Q: What does HSE06@PBE give for CdHgZn2Te4 [I-4] (+2.25% uniaxial strain along [110], other dimensions held)?
A: The computed band gap is 1.21 eV.

Q: What does GGA-PBEsol give for TaVO5 [#107]?
A: The volume is 17.0 Å³/atom.
As measured, TaVO5 (Pnma) has a volume of 16.19 Å³/atom (diffraction).

Q: What does SevenNet-l3i5 (machine-learned potential) give for ordered AlP0.6As0.4 [#160]?
A: The formation energy is -0.59 eV/atom.

Q: What does GGA-PBE give for LuNi9Si4 [#140]?
A: The largest spin moment on one atom is 0.000 μB.

Q: What does GGA-PBEsol give for SrGeS3 [R3m]?
A: The formation energy is -0.65 eV/atom.

Task: estimate the GGA-PBEsol result for NbTiN2 [#156].
Answer: density of states within about 0.2 eV of the Fermi level 0.676 states/eV per atom and mean Fermi velocity 2.937 10⁵ m/s

Q: What does GGA-PBE give for Ru [Fm-3m]?
A: The bulk modulus is 306 GPa.
Experimentally, Ru (P63/mmc) has a bulk modulus of 320 GPa.

Q: What does GGA-PBEsol give for ordered Sc0.6Al0.4N [#166] ((0001) plane strained biaxially by -3%)?
A: The computed band gap is 0.36 eV.

Q: What does RPBE give for CoNiSi4 [#123] ((001) plane strained biaxially by -3.6%)?
A: The density of states within about 0.2 eV of the Fermi level is 0.171 states/eV per atom.

Task: estimate the DFT-LDA result for ordered Ge0.75Si0.25 [#187] (uniaxial strain ∥ [0001]: -1.5%) (remark: without LO-TO splitting).
Answer: highest zone-center phonon 406 cm-1

Task: estimate the GGA-PBEsol result for Sb3AsS3 [#160].
Answer: electron effective mass 1.64 m_e

Q: What does PBE+D3(BJ) give for MoSeS [C2/m] (-1% biaxial strain in the (100) plane)?
A: The energy relative to the unstrained cell is 3.142 meV/atom and the mean in-plane stress, positive in tension is -2.573 GPa.

Q: What does r²SCAN give for a sheet of WMoSe4 (+0.8% biaxial strain in its plane)?
A: The computed smallest direct gap is 1.495 eV.

Q: What does GGA-PBE give for TiAl2 [Cmmm] (+1% uniaxial strain along [010])?
A: The lattice constant a is 3.927 Å, the lattice constant b is 12.28 Å, the lattice constant c is 3.996 Å, the density is 3.512 g/cm³, the mean distance to the nearest neighbour is 2.740 Å and the shortest distance from Ti to its first shell of neighbours is 2.741 Å.
When TiAl2 (Cmmm) is measured, a = 3.959, b = 12.094 Å (diffraction, on the paper's own axes). When unstrained TiAl2 (I41/amd) is measured, the density is 3.512 g/cm³ (X-ray density).

Q: What does GGA-PBE give for Sn2Si2CGe3 [#38]?
A: The formation energy is 0.35 eV/atom.

Q: What does GGA-PBE give for ZnCd5Te6 [#157]?
A: The hole mass (harmonic mean over directions) is 0.197 m_e.

Task: estimate the GGA-PBEsol result for Hf4C3N [#166] ((11-20) in-plane biaxial strain of +2.4%, no out-of-plane cell relaxation) (remark: doubtful).
Answer: energy relative to the unstrained cell 26.29 meV/atom

Q: What does r2SCAN+D3(BJ) give for SnO [Cmce] (started as Cmc21)?
A: The volume is 17.8 Å³/atom.
In experiments on SnO (P4/nmm), the volume is 17.46 Å³/atom (diffraction).

Task: estimate the GGA-PBEsol result for ordered Mo0.25W0.75 [#225].
Answer: density 17.24 g/cm³, mean distance to the nearest neighbour 2.726 Å, lattice constant a 6.296 Å and mean distance from the Mo site to its 8 nearest neighbours 2.726 Å

Q: What does r2SCAN+rVV10 give for HfGeSi [#22]?
A: The density of states within about 0.2 eV of the Fermi level is 0.286 states/eV per atom.

Task: estimate the GFN1-xTB (tight binding) result for CoNi4Si10 [I4/m] (+1% biaxial strain in the (001) plane).
Answer: energy relative to the unstrained cell 0.226 meV/atom and mean in-plane stress, positive in tension 0.543 GPa

Task: estimate the GGA-PBE result for B2 LiAg (remark: doubtful).
Answer: mean Fermi velocity 9.016 10⁵ m/s

Q: What does GLLB-SC give for a sheet of Sn2PtS2Se4 (+1.6% equibiaxial in-plane strain)?
A: The computed band gap is 1.91 eV.

Task: estimate the rSCAN result for Li2NbSe2 [#115] ((001) plane strained biaxially by +0.8%).
Answer: density of states within about 0.2 eV of the Fermi level 0.710 states/eV per atom, energy relative to the unstrained cell 0.672 meV/atom and mean in-plane stress, positive in tension 0.524 GPa

Task: estimate the TPSS result for Hf4VCN4 [#160] (at the lattice parameters of Hf4ZrCN4).
Answer: magnetic moment 0.18 μB/atom

Q: What does SCAN give for SnIn2S2Te2 [#119]?
A: The density of states within about 0.2 eV of the Fermi level is 0.239 states/eV per atom.

Q: What does SevenNet-0 (machine-learned potential) give for ordered Sn0.2Si0.3Ge0.5 [#44] (uniaxial strain ∥ [010]: +3%)?
A: The volume is 24.8 Å³/atom.

Q: What does GGA-PBE give for WReO6 [#225] (remark: doubtful: it includes the strain energy of another functional's geometry)?
A: The formation energy is -1.90 eV/atom.

Q: What does GGA-PBEsol give for 15R-SiC ((0001) in-plane biaxial strain of +1%, no out-of-plane cell relaxation)?
A: The hole mass (harmonic mean over directions) is 0.607 m_e, the energy relative to the unstrained cell is 3.840 meV/atom and the mean in-plane stress, positive in tension is 5.829 GPa.
In experiments on unstrained SiC (alpha, wurtzite, P63mc), the hole mass is 1 m_e (300 K).

Task: estimate the MACE-MPA-0 (machine-learned potential) result for Fe2CoPd [P4/mmm] (remark: without LO-TO splitting).
Answer: highest zone-center phonon 254 cm-1

Task: estimate the GGA-PBE result for Ir3Co2Al5 [C2/m].
Answer: density 10.59 g/cm³, mean distance to the nearest neighbour 2.524 Å, lattice constant a 12.56 Å, lattice constant b 4.187 Å, lattice constant c 5.143 Å and β of the conventional cell 106.0 °

Task: estimate the GGA-PBE result for NbMo3S8 [#187] (remark: doubtful).
Answer: density of states within about 0.4 eV of the Fermi level 0.187 states/eV per atom